DFT results

NiTaSi (space group F-43m), +2% biaxial strain in the (001) plane, other dimensions held
functional: r²SCAN
lowest optical phonon frequency at Γ (imaginary shown as negative): 216.4 cm-1

Ga7P2As3Sb2 (space group R3m)
functional: PET-MAD-S 1.6 (machine-learned potential)
lowest optical phonon frequency at Γ (imaginary shown as negative): 33.58 cm-1

Al3InP2Sb2 (space group P-4m2)
functional: HSE
lowest optical phonon frequency at Γ (imaginary shown as negative): 61.69 cm-1

cubic BN, +1% biaxial strain in the (111) plane
functional: r²SCAN
lowest optical phonon frequency at Γ (imaginary shown as negative): 1006 cm-1
Tr(κ_L)/3 at 300 K: 735.3 W/mK
lattice thermal conductivity perpendicular to the c axis at 300 K: 723.6 W/mK
κ_L along the c axis at 300 K: 758.7 W/mK
isotopically pure lattice thermal conductivity κ_pure at 300 K, averaged over x, y and z: 1620 W/mK
observed: unstrained BN (F-43m): thermal conductivity 760 W/(m K) (300 K); unstrained BN (cubic, F-43m): thermal conductivity 600 W/(m K) (300 K), thermal conductivity 600 W/(m K) (polycrystal)

Cu2ZrSTe2 (space group C2/m)
functional: PET-OMat-S (machine-learned potential)
lowest optical phonon frequency at Γ (imaginary shown as negative): 43.87 cm-1
Tr(κ_L)/3 at 300 K: 2.396 W/mK
isotopically pure lattice thermal conductivity κ_pure at 300 K, averaged over x, y and z: 2.409 W/mK

Ga4PAsSb2 (space group R3m), at 6 GPa
functional: GGA-PBEsol
lowest optical phonon frequency at Γ (imaginary shown as negative): 34.34 cm-1

CuMnSrP2 (space group I-4m2)
functional: r²SCAN
remark: not the ground state; doubtful
lowest optical phonon frequency at Γ (imaginary shown as negative): 97.08 cm-1

W2Ta (space group Cmcm)
functional: GGA-PBEsol
lowest optical phonon frequency at Γ (imaginary shown as negative): 122.0 cm-1

Zn3SnSe2STe (space group Cm)
functional: PET-MAD-S 1.6 (machine-learned potential)
lowest optical phonon frequency at Γ (imaginary shown as negative): 59.50 cm-1

LiLaAg2P2 (space group P-3m1)
functional: MACE-MPA-0 (machine-learned potential)
lowest optical phonon frequency at Γ (imaginary shown as negative): 69.16 cm-1

HfTa2Pt2S10 (space group C2/m)
functional: rVV10
lowest optical phonon frequency at Γ (imaginary shown as negative): 45.34 cm-1

CuBaAs (space group P-6m2), on the lattice of BaCuP
functional: LDA
lowest optical phonon frequency at Γ (imaginary shown as negative): 112.7 cm-1